In experiments on PbFCl (P4/nmm), the volume is 20.31 Å³/atom (diffraction).
Q: What does DFT (PBEsol) give for matlockite (PbFCl) [P4/nmm]?
A: The volume is 20 Å³ per atom.

Task: estimate the DFT-LDA result for tetragonal tin monophosphide.
Answer: volume 21 Å³ per atom

Measurements on NaCl (Fm-3m) find a band gap of 8.81 eV.
Q: What does GW (G0W0 from PBE) give for B1 sodium chloride?
A: The theoretical band gap is 8.0 eV.

Task: estimate the DFT (PBEsol) result for CoCuAl2 [#225] (remark: without LO-TO splitting).
Answer: highest zone-center phonon frequency 331 cm⁻¹

Q: What does rev-vdW-DF2 give for boron nitride [#187] (biaxial ε_∥ = -1.5%, (0001) plane)?
A: The mean electron effective mass is 0.80 electron masses.

Q: What does PET-OMAD-S (machine-learned potential) give for zinc-blende cadmium selenide (biaxial ε_∥ = +0.5%, (001) plane)?
A: The energy relative to the unstrained cell is 0.170 meV/atom and the mean in-plane stress, positive in tension is 0.196 GPa.

Experiment gives unstrained SiC (3C, F-43m) a hole mass of 0.45 m_e.
Task: estimate the TPSS result for 3C-silicon carbide [#216] (uniaxially strained by -3% along [001], zero transverse strain).
Answer: hole mass (harmonic mean over directions) 0.512 m_e

Q: What does DFT (PBEsol) give for Pt2Al3 [#164] (biaxial ε_∥ = -1.5%, (0001) plane)?
A: The strain normal to the (0001) plane is 1.241 %.